When cubic Ru₃AlC (#221) is calculated with DFT (r2SCAN), the cell volume per atom is 12.7 Å³/atom.
When hexagonal Ag₃Sn (#194) is calculated with DFT (r2SCAN), the modulus of rigidity (G) is 24 GPa and the elastic modulus is 66 GPa. In experiments on Ag3Sn (Pmmn), the Young's modulus is 78.9 GPa (nanoindentation).
We ran a learned potential, at 300 K with vibrations, on a structure that the potential relaxed and DFT didn't on orthorhombic ScAuBe (#62) and found that its volume at room temperature from a machine-learned potential including vibrational effects is 15.90 Å³/atom.
We ran r2SCAN+rVV10 on monoclinic Ti₂O₃(OH)₂·2H₂O (#12) and found that its cell volume per atom is 8.9 Å³/atom.
We ran DFT (r2SCAN) on Li2BaTiTe4 (I-42m) and found that its E_form is -1.22 eV per atom.
When TiZnAl2 (P4/mmm) is calculated with DFT (r2SCAN), the magnetization M is 0.00 Bohr magnetons per atom.
When tetragonal Ba₂Nb₅O₉ (#123) is calculated with DFT (r2SCAN), the spin polarization of the current (negative for minority spin) is 0.0 %, the minimum plasma energy ħω_p over all directions is 1.18 eV, the free-carrier plasma frequency along the direction where it is highest is 3.65 eV, the electron mean free path–resistivity product λρ_0 is 30.5 10⁻¹⁶ Ω m², the resistivity × electron MFP, best axis is 21.6 10⁻¹⁶ Ω m² and the ρλ along the worst axis is 178.2 10⁻¹⁶ Ω m².
We ran DFT (r2SCAN) on orthorhombic Dy₂OSe₂ (#62) (temperature: 300) and found that its maximum directional lattice thermal conductivity at room temperature from the Boltzmann transport equation with r2SCAN is 5.23 W/(m K), its isotropic average of the lattice thermal conductivity tensor at room temperature without isotopic disorder (phonon Boltzmann equation, r2SCAN meta-GGA) is 3.01 W/(m K), its r2SCAN BTE 4ph share of heat-carrying phonon scattering at room temperature is 5 % and its phonon mean free path at 50% cumulative lattice thermal conductivity at room temperature (BTE, r2SCAN) is 24.0 nm.
We ran DFT (r2SCAN) on CaMgPt (Pnma) and found that its ρ_calc is 6.64 g cm⁻³, its energy above the lowest-energy combination of other phases is -48 meV/atom, its cohesive energy per atom is 4.03 eV per atom and its total DOS at the Fermi energy is 0.34 per eV per atom.
When orthorhombic SbOBr (#31) is calculated with r2SCAN+D4, the magnetization M is 0.00 Bohr magnetons per atom.
When tetragonal LuFe₂B₂ (#139) is calculated with DFT (r2SCAN), the maximum local moment m_max is 1.88 μB, the volume magnetization μ_0M is 0.70 T, the Fermi-level spin polarization magnitude is 29 % and the ferromagnetic stabilization energy relative to the lowest competing magnetic order is 7 meV per magnetic atom.
When L12 FePd₃ (#221) is calculated with DFT (r2SCAN), the ρ_calc is 10.83 g cm⁻³, the energy above the lowest-energy combination of other phases is 1 meV/atom, the cohesive energy per atom is 4.40 eV per atom and the total DOS at the Fermi energy is 0.46 per eV per atom.
We ran DFT (r2SCAN) on CsRb2AlF6 (P4/nmm) and found that its magnetization M is 0.00 Bohr magnetons per atom.
We ran rev-vdW-DF2 on Zr2NBr2 (P-3m1) and found that its E_form is -1.59 eV per atom.
We ran DFT (r2SCAN) on tetragonal Ni₃Be₂Si₄ (#139) and found that its magnetization M is 0.00 Bohr magnetons per atom.
We ran r2SCAN+rVV10 on pyrite-type ZnSe₂ and found that its magnetization M is 0.00 Bohr magnetons per atom.